First-principles data

We ran PET-OMAD-S (machine-learned potential) on Cu2CdTiS2Se2 in C2 and found that its V/N is 21.0 Å3/atom.
We ran optB86b-vdW on Sn2Pb3SeTe4 in I4mm, #107 and found that its V/N is 32.5 Å3/atom.
We ran HSE06 hybrid DFT on MoPt2-type Ni2V ((010) in-plane biaxial strain of -0.8%) and found that its V/N is 10.9 Å3/atom. As measured, unstrained Ni2V (Immm) has a volume of 11.57 Å³/atom (diffraction).
We ran optB86b-vdW on CdPdMgBa in R3m, #160 and found that its V/N is 27.6 Å3/atom.
When TiNiPd2 in P4/mmm is calculated with DFT (PBEsol), the V/N is 13.4 Å3/atom.
We ran r2SCAN meta-GGA on Sn2SiGe2 in R3m, #160 (P = 8 GPa) and found that its V/N is 24.2 Å3/atom.
When AlZr6C in R-3, #148 is calculated with mBEEF, the V/N is 20.2 Å3/atom.
When TlBiF6 in R-3, #148 ((10-10) in-plane biaxial strain of +1.2%) is calculated with DFT (PBEsol), the V/N is 19.8 Å3/atom.
We ran HSE06 hybrid DFT on LaZn2Si2 in P4/mmm, #123 and found that its V/N is 18.9 Å3/atom.
When Ge3Si2C in P3m1, #156 ((10-10) in-plane biaxial strain of +1%) is calculated with SevenNet-0 (machine-learned potential), the V/N is 18.2 Å3/atom.
When Mg5SrN2Sb2 in I4/mmm, #139 is calculated with DFT (PBEsol), the V/N is 18.2 Å3/atom.
When Ru (+1% uniaxial deformation along [1-100]) is calculated with MS-PBEl, the V/N is 13.5 Å3/atom. In the lab, unstrained Ru (P63/mmc) shows a volume of 13.57 Å³/atom (diffraction).
When SnHgAg2S3Te in Cm, #8 is calculated with rev-vdW-DF2, the V/N is 27.2 Å3/atom.
We ran GAM on Zn2Rb2OS2 in C2/m, #12 and found that its V/N is 23.4 Å3/atom.
We ran WC on ZnNiSr2N in P4/mmm, #123 and found that its V/N is 19.9 Å3/atom.
We ran PET-OMat-S (machine-learned potential) on Ag3Ti2Hf in P4/mmm, #123 and found that its V/N is 18.1 Å3/atom.
When ZnSbSe2S in P-1, #2 is calculated with HSE06+D3(BJ), the V/N is 23.0 Å3/atom.
When ZnHgMg2Se4 in P3m1, #156 is calculated with PET-OMat-S (machine-learned potential), the V/N is 27.0 Å3/atom.
We ran r2SCAN meta-GGA on GaInSe2 in C2/c, #15 and found that its V/N is 27.2 Å3/atom.
When Al2PSb in P3m1, #156 is calculated with SCAN, the V/N is 24.6 Å3/atom.
We ran HSE06 hybrid DFT on AlGaNP in P3m1, #156 (+3% uniaxial deformation along [0001]) and found that its V/N is 15.7 Å3/atom.
When Zn5BeS6 in P3m1, #156 is calculated with r2SCAN meta-GGA, the V/N is 18.7 Å3/atom.
We ran SOGGA on CoTe in P63/mmc, #194 and found that its V/N is 16.4 Å3/atom.
When SrAl2As2 in P63/mmc is calculated with PET-OMAD-S (machine-learned potential), the V/N is 24.4 Å3/atom.
When Al4P3Sb in Amm2, #38 (+1% uniaxial deformation along [100]) is calculated with r2SCAN meta-GGA, the V/N is 22.7 Å3/atom.
We ran r2SCAN meta-GGA on Sr4Ba3O7 in Immm, #71 and found that its V/N is 19.0 Å3/atom.
We ran DFT (PBEsol) on NiCo5 in P4/mmm, #123 and found that its V/N is 10.4 Å3/atom.
When Pd4Ni in Fmmm is calculated with HSE06 hybrid DFT, the V/N is 14.4 Å3/atom.
We ran SOGGA on BiGa2Al3As6 in P3m1 and found that its V/N is 24.4 Å3/atom.
When GaLi2BO4 in I-4, #82 is calculated with r2SCAN meta-GGA, the V/N is 8.9 Å3/atom.
We ran DFT (PBEsol) on Sc3SbBi2 in P-3m1 and found that its V/N is 25.6 Å3/atom.
We ran rMS-RPBEl on A15 IrV3 in Pm-3n, #223 and found that its V/N is 13.4 Å3/atom. When it is measured, the volume is 13.70 Å³/atom (diffraction).